DFT results

## TiFeNiAl (space group F-43m)
PBEsol+SOC results
N(E) within ~0.2 eV of EF: 0.808 states/eV per atom
max. abs. orbital moment on a single atom: 0.004 μB

## LaBr₃ (space group R-3)
rVV10 results
mean atomic volume: 39.2 Å³/atom
experimental value: LaBr3 (P63/m): volume = 30.98 Å³/atom (diffraction)

## Ag₂SiSe₃ (space group Cc), at 3 GPa
TASK results
theoretical min. direct gap: 2.446 eV

## ZrCo₂As₂ (space group P-3m1)
MACE-MPA-0 (machine-learned potential) results
Voigt–Reuss–Hill shear modulus: 54.19 GPa
Hill Young's modulus EH: 143.4 GPa
C11: 218.9 GPa
C12: 114.6 GPa
C13: 91.01 GPa
C33: 193.8 GPa